Calculated properties

| Compound | Space group | Case | expt. | Theory | Remark | Result |
|---|---|---|---|---|---|---|
| Ga2Co2Ir2FeHf | P-4m2, no. 115 | neutral Hf antisite on the Ir site (Hf_Ir), 32-atom cell, from the pure elements | - | r²SCAN | doubtful: it includes the strain energy of another functional's geometry | defect formation energy 2.51 eV |
| KTaO3 | R-3 | (10-11) surface, 13.6 Å film | bulk KTaO3 (Pm-3m): smallest direct gap = 4.15 eV (295 K, spectroscopic ellipsometry) | vdW-DF-C09 | - | calculated smallest direct gap 4.375 eV |
| (110) ZnNi5Sc4 surface | P4/mmm, no. 123 | 4.4 Å film | - | HSE06 | doubtful | density of states within about 0.2 eV of the Fermi level 0.544 states/eV per atom |
| Al5Ru6P | Immm, no. 71 | neutral Ru vacancy (V_Ru) (next to 7 Al, 1 P and 6 Ru), 24-atom cell | - | PBEsol | - | density of states within about 0.4 eV of the Fermi level 0.574 states/eV per atom |